WSeTe, sheet, two layers, turned 180°, Te over Se | PBE+D3(BJ) | computed band gap: 0.84 eV
Pd-Ru-Fe compound PdRuFe4 (Cmme, #67), 2 + 2 superlattice | DFT-PBE | computed band gap: 0.00 eV
zinc-blende aluminum antimonide | PBE0 | computed band gap: 2.39 eV; vs experiment: band gap 1.58 eV (zincblende, 300 K)
hafnium oxide (Hf3O) (P6_322, #182) | DFT-PBEsol | computed band gap: 0.00 eV
ordered In0.5Al0.5P (P-4m2, #115) | GW (G0W0@PBE) | computed band gap: 2.19 eV; vs experiment: In0.5Al0.5P (alloy, F-43m): smallest direct gap 2.69 eV (film, 5 K)
zinc-blende gallium phosphide | GW (G0W0@LDA) | computed band gap: 2.27 eV; vs experiment: band gap 2.24 eV (300 K)
SnGeSeS (Cm, #8), 4 + 4 superlattice | DFT (r2SCAN) (remark: doubtful: the k-points may have missed a band edge, or a crossing of bands) | computed band gap: 0.30 eV
InGaSeTe, 2D sheet, two layers, turned 180°, Te over Se | HSEsol | computed band gap: 1.80 eV
In2B2N2SbAs (R3m, #160), 2 + 2 superlattice | DFT-PBEsol | computed band gap: 0.00 eV
tin disulfide, 2D sheet, two layers, parallel, S over Sn | HSEsol | computed band gap: 2.07 eV
ordered W0.5Mo0.5Se2 (P-6m2, #187) | PBE0@PBE | computed band gap: 1.86 eV; vs experiment: W0.5Mo0.5Se2 (monolayer, P63/mmc): optical gap 1.63 eV (monolayer, 12 K, photoluminescence)
YBiSc2O6 (P-3m1), 1 + 1 superlattice | DFT-PBEsol | computed band gap: 1.38 eV
ZrSnSe2S2 (Pm, #6), 1 + 1 superlattice | r²SCAN+rVV10 | computed band gap: 0.00 eV
indium(III) telluride, 2D sheet, two layers, turned 180°, Te over Te | LDA (VWN) | computed band gap: 0.00 eV
hafnium tantalum niobium carbide (HfTaNb2C4) (P-6m2, #187), 1 + 1 superlattice | PW91 | computed band gap: 0.00 eV
ordered In0.25Al0.75As (Amm2, #38) | GW (G0W0@PBE) | computed band gap: 1.74 eV
SnBiSbS4, 2D sheet | DFT (LDA) | computed band gap: 0.62 eV
Li2TaNbO6 (R3), 1 + 1 superlattice | HSE06@PBE | computed band gap: 5.46 eV
In2SbBi (R3m) | DFT-PBEsol | computed band gap: 0.00 eV
lead selenide, 2D sheet | DFT (LDA) | computed band gap: 2.05 eV
calcium lead chloride (CaPbCl4) (R-3m, #166), 2 + 2 superlattice | DFT-PBEsol | computed band gap: 3.75 eV
indium gallium aluminum arsenide (In2GaAlAs4) (Pm, #6) | r²SCAN+D3(BJ) | computed band gap: 0.33 eV
NaSbSe2 (Pmmn, #59) | HSE06@PBE | computed band gap: 0.44 eV; vs experiment: NaSbSe2 (Fm-3m): band gap 1.3 eV (298 K, approximate)
ScInN2 (P3m1), 1 + 1 superlattice | DFT-PBE | computed band gap: 1.54 eV
copper silver gallium oxide (CuAgGa2O4) (P3m1, #156), 1 + 1 superlattice | DFT (r2SCAN) | computed band gap: 0.00 eV
In2AlAs2Sb (P3m1, #156) | optB88-vdW | computed band gap: 0.00 eV
SbAsSSeI2 (Pm), 1 + 1 superlattice | HSE06@PBE | computed band gap: 1.86 eV
hafnium molybdenum tungsten nitride (Hf2MoWN4) (P-6m2, #187), 1 + 1 superlattice | DFT-PBE | computed band gap: 0.00 eV
Cd2SSe (P3m1) | DFT-PBE | computed band gap: 0.77 eV
CdSc2Se4, sheet | HSE03 | computed band gap: 1.87 eV
molybdenum diselenide, 2D sheet, two layers, turned 180°, Se over a hollow | LDA (VWN) | computed band gap: 1.13 eV
matlockite-type BaFBr (P4/nmm, #129) | DFT-PBE | computed band gap: 4.87 eV; vs experiment: band gap 8.3 eV (excitation spectrum threshold)